Calculated properties

## Al1 In1 N2 (I-42d), -1.5% axial strain along [001] at fixed cross-section
revPBE0 results
calculated bandgap energy: 3.30 eV
experiment: Al0.5In0.5N (alloy, wurtzite, P63mc): optical gap = 2.56 eV (film, sputtered on sapphire, degenerate n-type 10^20-10^21 cm-3, Burstein-Moss shifted)

## Hf2 Se4 Sn1 Te2 (C2/m)
rVV10 results
remark: doubtful: the cell and its end members may not have kept one structure
formation energy referenced to the C2/m phases of Hf3Se4Te2 and Sn3Se4Te2: 52.87 meV atom⁻¹

## Na1 O2 Sm1 (I41/amd)
GGA-PBEsol results
density: 5.973 g/cc
average nearest-neighbour interatomic distance: 2.322 Å
length of lattice vector a: 4.659 Å
c-axis length: 10.52 Å
average nearest-neighbor distance at the 6-coordinate Sm site: 2.338 Å
experiment: a = 4.697, c = 10.64 Å (tetragonal α-LiFeO2 structure)

## Be1 S1 Se1 Te1 Zn2 (C2)
WC results
calculated bandgap energy: 1.57 eV

## Al3 Ca3 Ge2 Pd1 (P-62m)
MACE-MPA-0 (machine-learned potential) results
formation energy from the elements: -0.64 eV/atom

## Hf3 Mg1 N4 (Pm-3m), +1.2% shear, axes [001] and [110]
HSE results
remark: without LO-TO splitting
highest optical phonon frequency at Γ: 558 cm⁻¹

## PH2F3 (Cmcm)
r2SCAN+D3(BJ) results
remark: doubtful: it relaxed to a cell whose proportions differ from the given one's by over 8%; without LO-TO splitting
highest optical phonon frequency at Γ: 2644 cm⁻¹

## KLiMgSe2 (I-4m2)
PET-OMAD-S (machine-learned potential) results
formation energy from the elements: -1.27 eV/atom

## Cl4 K1 O2 Rb1 Ru1 (I-4m2)
AM05 results
formation energy from the elements: -1.34 eV/atom

## Ga1 N1 Zr2 (R3m)
GGA-PBEsol results
volume per atom: 15.8 Å³/atom

## Au2 Mg1 Mo1 (P4/mmm)
PET-OMat-S (machine-learned potential) results
remark: without LO-TO splitting
highest optical phonon frequency at Γ: 231 cm⁻¹

## Al1 As1 Ga4 N4 (I-4m2)
HISS+SOC results
calculated bandgap energy: 0.00 eV

## Mg3 Zr2 (R-3m)
HSE results
frequency of the lowest Γ-point optical mode (negative values denote imaginary frequencies): 63.83 cm⁻¹

## RuPdSi (F-43m)
HSE results
D(E) averaged from about 0.2 eV below to about 0.2 eV above EF: 0.570 states/eV per atom
average vF: 6.300 10⁵ m/s

## Zn2P2O7 (C2/c)
r²SCAN results
volume per atom: 11.1 Å³/atom
experiment: volume = 10.96 Å³/atom (diffraction)

## Lu1 N1 O2 Ti1 (I212121)
MACE-MPA-0+D3(BJ) (machine-learned potential) results
remark: without LO-TO splitting
highest optical phonon frequency at Γ: 798 cm⁻¹

## O4 Sb1 Sc1 (Cmmm), -1.6% uniaxial deformation along [010]
GGA-PBEsol results
remark: without LO-TO splitting
highest optical phonon frequency at Γ: 763 cm⁻¹

## B2 Ga1 In1 N4 (I-42m), (110)-plane biaxial strain: +0.8%
r²SCAN results
out-of-plane strain normal to (110): -0.409 %

## B1 Se1 Ta1 (R-3m)
BEEF-vdW results
volume per atom: 15.9 Å³/atom

## Hf2RuZn (P4/mmm)
PET-OMat-S (machine-learned potential) results
elastic tensor component C44: 62.63 GPa
Poisson's ratio νH in the Hill approximation: 0.321
speed of sound (longitudinal, polycrystalline): 4.203 km s⁻¹
polycrystalline shear wave velocity: 2.157 km s⁻¹
Debye temperature (elastic): 276.7 K

## KScTe2 (P63/mmc)
MACE-MPA-0 (machine-learned potential) results
elastic tensor component C44: 15.08 GPa
Poisson's ratio νH in the Hill approximation: 0.250
speed of sound (longitudinal, polycrystalline): 3.492 km s⁻¹
polycrystalline shear wave velocity: 2.015 km s⁻¹
Debye temperature (elastic): 207.2 K

## C6 Mo3 Ti1 V2 (P3m1)
GGA-PBEsol results
D(E) averaged from about 0.4 eV below to about 0.4 eV above EF: 0.524 states/eV per atom
Hill shear modulus: 179.7 GPa
E_VRH: 456.7 GPa
elastic tensor component C11: 569.7 GPa
elastic tensor component C12: 179.2 GPa
elastic tensor component C13: 239.1 GPa

## Bi3SbS3Te3 (Pm), -2.4% uniaxial strain along [010], other dimensions held
rVV10 results
total energy per atom referenced to zero strain: 4.601 meV atom⁻¹
applied uniaxial stress (σ > 0 for tension): -2.023 GPa

## Ag1 Hf3 (P4/mmm)
HSE12s results
volume per atom: 21.4 Å³/atom

## Cd3HgSb4As4 (R3m), +1.5% biaxial strain in the (0001) plane
CHGNet 0.3.0 (machine-learned potential) results
remark: doubtful: it relaxed to a cell whose proportions differ from the given one's by over 8%; without LO-TO splitting
highest optical phonon frequency at Γ: 146 cm⁻¹

## ZrFe5 (F-43m)
DFT-LDA results
remark: doubtful: it includes the strain energy of another functional's geometry
formation energy from the elements: -0.08 eV/atom

## wolfram
HSE12s+SOC results
D(E) averaged from about 0.4 eV below to about 0.4 eV above EF: 0.297 states/eV per atom

## I1 La1 O4 Sb2 (P4/mmm)
r²SCAN results
formation energy from the elements: -2.02 eV/atom

## beta-beryllia, +2% axial strain along [110] at fixed cross-section
HSE results
frequency of the lowest Γ-point optical mode (negative values denote imaginary frequencies): 198.4 cm⁻¹

## BeCu2GeSe4 (I-42m)
GGA-PBEsol results
Debye temperature (elastic): 298.7 K

## calcium dioxide (Pa-3)
r²SCAN results
frequency of the lowest Γ-point optical mode (negative values denote imaginary frequencies): 121.5 cm⁻¹
mean electronic dielectric constant ε∞: 3.021
long-wavelength index of refraction (isotropic average): 1.738
refractive index difference ne − no: 0.000
experiment: CaO2 (tetragonal, I4/mmm): refractive index = 1.895 (at 589 nm)

## Ba2Cu3P (Pmm2), on the lattice of Ba2Pd3P
HSE results
D(E) averaged from about 0.2 eV below to about 0.2 eV above EF: 0.375 states/eV per atom